Calculated properties

Mg2MoO4 [Cmmm] by r2SCAN+U => volume per atom 11.3 Å^3/atom
KNi2F6 [Fm-3m] by r2SCAN => volume per atom 12.7 Å^3/atom
Ni7As [Fm-3m] by PBE => volume per atom 11.2 Å^3/atom
BeMoO4 (beryllium molybdate) [P6_422] by r2SCAN => volume per atom 15.9 Å^3/atom
Na(ClO4)He4 [F-43m] by PBE0 => volume per atom 17.1 Å^3/atom
Gd2S3 (gadolinium sesquisulfide) [I-42d] by r2SCAN => volume per atom 22.3 Å^3/atom [lab value: Gd2S3 (Pnma): volume = 22.06 Å³/atom (293 K, diffraction)]
NaRhGe [I4/mmm] by r2SCAN => volume per atom 19.5 Å^3/atom
CsRbO [R3m] by r2SCAN => volume per atom 31.5 Å^3/atom
Au2In3Sb [Cmmm] by r2SCAN => volume per atom 24.4 Å^3/atom
RbMnF5 [P4/mmm] by r2SCAN+U => volume per atom 16.7 Å^3/atom
CoMnO2 [P2_1/c] by HSE06 => volume per atom 13.2 Å^3/atom
RbKFe2Se4 [C2] by r2SCAN => volume per atom 29.3 Å^3/atom
La2Fe2S5 [P21] by PBE => volume per atom 20.3 Å^3/atom [lab value: La2Fe2S5 (Cmc21): volume = 20.85 Å³/atom (diffraction)]
RbV2F6 [Imma] by r2SCAN+U => volume per atom 15.7 Å^3/atom
Er3NiGa3Si2 [P-62m] by r2SCAN => volume per atom 18.1 Å^3/atom
Li9Al4 [C2/m] by PBE => volume per atom 16.6 Å^3/atom [lab value: volume = 17.16 Å³/atom (298 K, diffraction)]
WSe2 (tungsten diselenide) [P6_3/mmc] by r2SCAN+D4 => volume per atom 21.8 Å^3/atom
TlRe3Te4Cl2 [I-4m2] by r2SCAN+rVV10 => volume per atom 28.4 Å^3/atom
ZnSnP2 (zinc tin phosphide) [P-4m2] by r2SCAN+rVV10 => volume per atom 22.3 Å^3/atom
Ra4CuO5 [Cmcm] by r2SCAN+rVV10 => volume per atom 20.8 Å^3/atom
Pb8Fe3F24 [P-1] by r2SCAN+U => volume per atom 14.6 Å^3/atom [lab value: volume = 14.61 Å³/atom (diffraction)]
Ba2UHfO6 [Fm-3m] by r2SCAN => volume per atom 16.1 Å^3/atom
Li6OI4 [Im-3m] by r2SCAN+rVV10 => volume per atom 26.3 Å^3/atom
Sr6WMoO12 [R-3] by r2SCAN => volume per atom 16.0 Å^3/atom
BaMnSb2 [P4/nmm] by PBE => volume per atom 30.5 Å^3/atom [lab value: BaMnSb2 (I4/mmm): volume = 31.22 Å³/atom (diffraction)]
Fr3CrO4F [I4/mcm] by r2SCAN => volume per atom 23.4 Å^3/atom
Pb2CdF6 [P2_1/c] by PBE => volume per atom 17.1 Å^3/atom
kesterite Cu2ZnSiTe4 by r2SCAN => volume per atom 26.6 Å^3/atom
FeSiO3 (ferrous metasilicate) [P-1] by r2SCAN+U => volume per atom 9.2 Å^3/atom [lab value: FeSiO3 (Pbca): volume = 10.94 Å³/atom (297 K, diffraction)]
YAuGe [P63mc] by r2SCAN => volume per atom 22.0 Å^3/atom
CsBaPoF [P4/nmm] by r2SCAN => volume per atom 35.9 Å^3/atom
K2CuO3 [Cmcm] by r2SCAN => volume per atom 17.7 Å^3/atom